According to r²SCAN, AlBN₂ (No. 31) (at 4 GPa) (remark: without LO-TO splitting) has a highest-frequency Γ mode without LO–TO splitting of 1010 cm^-1. According to PBEsol, niobium vanadium sulfide (NbVS₅) (No. 62) has a DOS within ~0.4 eV of E_F of 0.407 states/eV per atom. At the PET-OMat-S (machine-learned potential) level, the Sc-Ru-Ni compound Sc₂Ru₃Ni (No. 166) shows a softest optical mode frequency at q = 0 (negative if unstable) of 102.5 cm^-1. According to PBEsol, InSn (P4/mmm) (+2% uniaxial strain along [100]) (remark: doubtful: the k-mesh, or the interpolation on it, may be too coarse; without LO-TO splitting) has a highest-frequency Γ mode without LO–TO splitting of 96 cm^-1. According to HSE06, ordered Al₂Se₀.₅S₂.₅ (No. 1) has a maximum zone-centre vibrational frequency of the computational cell of 509.0 cm^-1 and a formation energy referenced to the Cc phases of Al₂Se₃ and Al₂S₃ of 1.189 meV atom⁻¹. At the HISS level, TaNiSi (F-43m) (+1% biaxial strain in the (001) plane) shows a softest optical mode frequency at q = 0 (negative if unstable) of 240.4 cm^-1. According to HSE06, the Sc-Ag compound ScAg₅ (No. 123) has a V/N of 19 Å³/atom. According to PBEsol, ordered Ba₀.₅Sr₀.₅LaPt₄ (No. 71) has a K_0 of 99 GPa. According to r²SCAN, rubidium thallium indium chloride (RbTlIn₂Cl₄) (No. 10) has a softest optical mode frequency at q = 0 (negative if unstable) of -57.72 cm^-1, a ⟨ε_∞⟩ of 3.828 and a n_avg (long-wavelength limit, mean over directions) of 1.956. At the HSE06 level, Tl3AsSe3 (R3m) (at 0.5 GPa) shows a softest optical mode frequency at q = 0 (negative if unstable) of 18.34 cm^-1. According to TASK, silver copper aluminum oxide (AgCuAl₂O₄) (No. 187) (-2.4% biaxial strain in the (0001) plane) has a computed minimum direct band gap of 2.446 eV. According to HSE06, the Os-Pt compound OsPt₅ (No. 65) (remark: without LO-TO splitting) has a highest-frequency Γ mode without LO–TO splitting of 194 cm^-1. According to r²SCAN, ordered PbZr₀.₅Ti₀.₅O₃ (No. 6) has a V/N of 16 Å³/atom. According to rVV10, ordered P₂Se₀.₂₅S₀.₇₅ (No. 1) has a V/N of 23 Å³/atom. At the TASK level, platinum zinc aluminum silicide (Pt₂Zn₄AlSi) (No. 187) shows a DOS within ~0.2 eV of E_F of 0.127 states/eV per atom. At the OFR2 level, the Sr-Mg-Pt-Zn compound SrMg₂PtZn (No. 107) shows a formation energy per atom of -0.5 eV per atom. At the B1WC level, half-Heusler LiZnAs (No. 216) (at 4.5 GPa) shows a computed E_g of 1.7 eV. As measured, LiZnAs (F-43m) at ambient pressure has a band gap of 1.5 eV (direct). At the HSE06 level, SrAuSb (P-6m2) (+1.6% uniaxial strain along [11-20]) shows a computed E_g of 0.0 eV. At the PBEsol level, the Ti-Co-Cu-In compound TiCoCuIn (No. 216) shows a C44 of 56.66 GPa, a Hill-averaged Poisson ratio of 0.376, a polycrystalline longitudinal sound velocity of 5.061 km/s, a shear sound speed (polycrystalline) of 2.256 km/s and a θ_D from elastic constants of 314.4 K. According to r²SCAN, Cs2MoOF5 (I4mm) (-2.4% biaxial strain in the (001) plane) has a net magnetization of 0.1 μ_B/atom. According to PBEsol, the Fe-Au-Rh compound FeAu₂Rh (No. 119) (at 4 GPa) (remark: without LO-TO splitting) has a highest-frequency Γ mode without LO–TO splitting of 198 cm^-1. According to r²SCAN, YB2C2 (I4/mcm) has a C33 of 238.7 GPa, a C44 of 80.13 GPa, a Hill-averaged Poisson ratio of 0.228, a polycrystalline longitudinal sound velocity of 8.900 km/s, a shear sound speed (polycrystalline) of 5.280 km/s and a θ_D from elastic constants of 801.8 K. In experiments on YB2C2 (P4/mbm), the Debye temperature is 680 K (polycrystal, calorimetric, T^3 term of the heat capacity). According to PBEsol, titanium sulfide (TiS₂) (No. 136) (at 4 GPa) has a softest optical mode frequency at q = 0 (negative if unstable) of 26.48 cm^-1. According to r2SCAN+D3(BJ), AlPS₃ (No. 12) has a volumetric mass density of 2.309 g/cm³, a mean distance to the closest neighbouring atom of 2.213 Å, a length of lattice vector a of 16.49 Å, a b lattice parameter of 3.260 Å, a cell parameter along the c axis of 9.515 Å and a β (conventional cell) of 119.9 degrees.